Computed values

| Formula | Space group | Case | lab value | Method | Remark | Result |
|---|---|---|---|---|---|---|
| tetragonal Ba1 Ga2 Zn2(100) surface | P4/nmm | 4.5 Å film | - | PBE | - | surface energy 0.69 J/m² |
| CuPt-ordered Ga2AsSb(11-20) surface | - | 10.4 Å film | - | PBEsol | - | surface energy 0.56 J/m² |
| rhombohedral Cd2 Se1 Te1(11-20) surface | R3m | 8.9 Å film | - | PBE+D3 | doubtful: it includes the strain energy of another functional's geometry | surface energy 0.36 J/m² |
| In3GaP4 | P-43m | Te substituting for P, 25% Te | - | WC | - | calculated gap between filled and empty levels 0.000 eV |
| rhombohedral Hf1 O3 Sn1 | R-3 | 2D sheet, 1 layer | - | rev-vdW-DF2 | - | mean distance to the nearest neighbour 2.101 Å; height between the outermost atoms 4.426 Å; lattice constant a 5.402 Å |
| KAg3 | Pm-3m | - | - | RPBE | - | density of states within about 0.4 eV of the Fermi level 0.380 states/eV per atom |
| rhombohedral Bi1 Sb1 Te3 | R3m | 2D sheet, 1 layer | - | HSE06+D3(BJ) | doubtful | ionization energy 5.43 eV |
| diamond-cubic Ge | Fd-3m | (001) surface, 17.3 Å film, hydrogen-capped | - | PBEsol | doubtful: it includes the strain energy of another functional's geometry | surface energy relative to the bulk and H2 molecules 0.396 J/m² |
| CaZnHf2O4F4 | Cm | - | - | SevenNet-0 (machine-learned potential) | doubtful: the cell and its end members may not have kept one structure | energy of mixing from CaHfO2F2 and ZnHfO2F2 in the R3m structure -16.63 meV/atom |
| Mg1 O3 Si1 | - | (100) slab, about 12 Å thick (on the ordered crystal's own axes), with S for the outermost O | - | r²SCAN+D3(BJ) | - | calculated smallest direct gap 3.076 eV |
| 2H-WS2 | P63/mmc | sheet, 4 layers | WS2 (trilayer, P63/mmc): optical gap = 1.53 eV (few layers, 3 layers, photoluminescence) | HSE06@PBE | - | calculated band gap 1.63 eV |
| rock-salt ZrN(001) surface | Fm-3m | 4.6 Å film | ZrN (Fm-3m): work function = 3.9 eV | PW91 | - | work function 2.59 eV |
| gamma-GaSe | - | 2D sheet, 3 layers | - | PBE+D3(BJ) | - | mean distance to the nearest neighbour 2.468 Å; height between the outermost atoms 20.72 Å; mean spacing of the layers 7.944 Å |
| hexagonal Cr1 P1 Ti1 | P-62m | - | - | PBE | - | calculated band gap 0.00 eV |
| triclinic Mo2 N15 Ti10 Zr3 | P1 | close pair | - | PBEsol | - | density of states within about 0.4 eV of the Fermi level 0.397 states/eV per atom |
| A15 Mo3Os | Pm-3n | Ag substituting for Os, 1 in 8 | - | PBEsol | - | density of states within about 0.4 eV of the Fermi level 0.957 states/eV per atom |